Calculated properties

According to DFT-HSE06, a sheet of VSSe (remark: doubtful: the run may have ended in a false, metastable or unconverged electronic or spin state) has a theoretical band gap of 0.00 eV.
At the HSE06@PBE level, trigonal Al2Se3 (P-3m1, trigonal) shows a theoretical band gap of 1.03 eV. When Al2Se3 (defect wurtzite, P63mc) is measured, the band gap is 3.1 eV (300 K).
At the DFT-HSE06 level, hexagonal Sn2SbCl (P-6m2, hexagonal) shows a theoretical band gap of 0.00 eV.
According to GW (G0W0 from PBE), cubic HfO2 has a theoretical band gap of 5.31 eV. Measurements on HfO2 (monoclinic, P21/c) find a band gap of 5.7 eV.
At the HSE06@PBE level, 3C-SiC (F-43m) (+1% uniaxial strain along [110]) shows a theoretical band gap of 2.18 eV. When unstrained SiC (3C, F-43m) is measured, the band gap is 2.3 eV (indirect).
According to optB88-vdW, rhombohedral AgCrSeTe (R3m, rhombohedral) ((0001)-plane biaxial strain: +3%, cell clamped out of plane) has a theoretical band gap of 0.00 eV.
According to MS2, monoclinic Pt2Pd2GeSi3 (Pm, monoclinic) has a theoretical band gap of 0.00 eV.
At the SCAN level, orthorhombic ZrWC2 (Pmm2, orthorhombic) (-3% uniaxial strain parallel to [001]) shows a theoretical band gap of 0.00 eV.
According to DFT-PBEsol, rhombohedral Ga3Al2Sb5 (R3m, rhombohedral) (+1.5% uniaxial strain parallel to [1-100]) (remark: doubtful: the gap is so narrow that the bands may be crossed or inverted) has a theoretical band gap of 0.14 eV. As measured, Al0.4Ga0.6Sb (alloy, F-43m) has a band gap of 1.16 eV (300 K, cast ingot, p-type 8.6e17 to 2.8e18 cm-3, optical).
At the HSE06@PBE level, a 2D slab of GaS (εyy = +1.5%, other strain components zero, y in-plane and ⊥ shortest lattice vector) shows a theoretical band gap of 3.24 eV.
At the DFT-HSE06 level, hexagonal In2SbI (P63mc, hexagonal) ((0001) biaxial strain, ε = -1%) shows a theoretical band gap of 0.67 eV.
According to DFT-PBEsol, orthorhombic TaNbO5 (Cmcm, orthorhombic) has a theoretical band gap of 1.28 eV.
According to AM05, Fe3Pt5 (Pm) has a theoretical band gap of 0.00 eV.
At the DFT (LDA) level, trigonal WMoSTe3 (P3m1, trigonal) ((0001)-plane biaxial strain: +2.4%, cell clamped out of plane) shows a theoretical band gap of 0.00 eV.
According to DFT-r2SCAN, orthorhombic TiWO4 (Cmmm, orthorhombic) (cell parameters taken from NbWO4) has a theoretical band gap of 0.00 eV.
According to DFT-PBEsol, rhombohedral W2N (R-3m, rhombohedral) has a theoretical band gap of 0.00 eV.
According to DFT-PBE, PdPt3Si4 (Pm) has a theoretical band gap of 0.00 eV.
According to DFT-r2SCAN, Ti4CoNiCu2 (P4mm) (+3.6% biaxial strain in the (110) plane) has a theoretical band gap of 0.00 eV.
At the GW (G0W0 from LDA) level, tetragonal GeO2 (under an applied pressure of 10 GPa) shows a theoretical band gap of 4.30 eV. In the lab, GeO2 (rutile, P42/mnm) at ambient pressure shows a band gap of 4.68 eV (10 K, optical absorption).
At the DFT-r2SCAN level, hexagonal Co2AgCu (P-6m2, hexagonal) shows a theoretical band gap of 0.00 eV.
According to DFT (LDA), 1T-ZrS2 (cell parameters taken from ZrSe2) has a theoretical band gap of 0.93 eV. In the lab, unstrained ZrS2 (C6, P-3m1) shows a band gap of 1.68 eV (indirect).
At the HSE06@PBE level, Ba3SrTa2O9 (P63/mmc) (-2.4% biaxial strain in the (10-10) plane) shows a theoretical band gap of 5.59 eV.
According to DFT-r2SCAN, orthorhombic NbTiSe4 (Pmn21, orthorhombic) has a theoretical band gap of 0.00 eV.
At the GW (G0W0 from LDA) level, tetragonal KMgP (P4/nmm, tetragonal) shows a theoretical band gap of 2.61 eV.
At the DFT-PBEsol level, rhombohedral Cd2Zn3S3Se2 (R3m, rhombohedral) shows a theoretical band gap of 1.17 eV.
According to GW (G0W0 from PBE), monoclinic YNbO4 (P21, monoclinic) ((100) biaxial strain, ε = -0.8%) has a theoretical band gap of 3.90 eV. In experiments on unstrained YNbO4 (C2/c), the optical gap is 4.4 eV (luminescence excitation spectrum).
At the PBE+D3(BJ) level, tetragonal CaHg2Sb2 (I4/mmm, tetragonal) shows a theoretical band gap of 0.00 eV.
At the DFT (LDA) level, 2H-WSe2 (P63/mmc, hexagonal) shows a theoretical band gap of 0.85 eV. Experiment gives it a band gap of 1.16 eV (single crystal, indirect, photocurrent spectroscopy).
According to DFT (LDA), tetragonal Hf2Zr2TiN5 (I4mm, tetragonal) (shear strain of +3.6% between the [001] and [110] directions) has a theoretical band gap of 0.00 eV.
According to vdW-DF-cx, monoclinic TiHf2NbO8 (P2, monoclinic) (under uniaxial strain of +1.5% in the [010] direction, other dimensions fixed) has a theoretical band gap of 0.00 eV.
According to DFT-PBEsol, hexagonal LiAg3 (P63/mmc, hexagonal) ((0001) biaxial strain, ε = +3%) has a theoretical band gap of 0.00 eV.
According to DFT-r2SCAN, monoclinic W2TeO9 (Cm, monoclinic) has a theoretical band gap of 1.86 eV.